{"formula": "Pb4SnTe5", "sg": "R-3m", "xc": "r2SCAN+rVV10", "volume [Å^3/atom]": 34}
{"formula": "Ba16O32WZr7", "sg": "P4/mmm", "xc": "r2SCAN0", "volume [Å^3/atom]": 17}
{"formula": "CuO12V5", "sg": "C2", "xc": "r2SCAN+U", "volume [Å^3/atom]": 13}
{"formula": "Co3Fe4Si3", "sg": "R3m", "xc": "DFT-r2SCAN", "volume [Å^3/atom]": 11}
{"formula": "Cu3IS", "sg": "P21", "xc": "r2SCAN+rVV10", "volume [Å^3/atom]": 19}
{"formula": "Ca2NiO6Te", "sg": "P21/c", "xc": "r2SCAN+U", "volume [Å^3/atom]": 12}
{"formula": "CuZr2", "sg": "I4/mcm", "experiment": "CuZr2 (I4/mmm): volume = 19.33 Å³/atom (diffraction)", "xc": "DFT-r2SCAN", "volume [Å^3/atom]": 19}
{"formula": "B3W4", "sg": "C2/m", "xc": "DFT-r2SCAN", "volume [Å^3/atom]": 11}
{"formula": "schafarzikite-type MnO4Sb2", "xc": "DFT-r2SCAN", "volume [Å^3/atom]": 16}
{"formula": "HgGaAlS4", "sg": "I-4", "xc": "DFT-r2SCAN", "volume [Å^3/atom]": 23}
{"formula": "N4Y3Zr2", "sg": "P-3m1", "xc": "r2SCAN+D4", "volume [Å^3/atom]": 15}
{"formula": "Ca3Cu2Ni", "sg": "Pnma", "xc": "DFT-r2SCAN", "volume [Å^3/atom]": 23}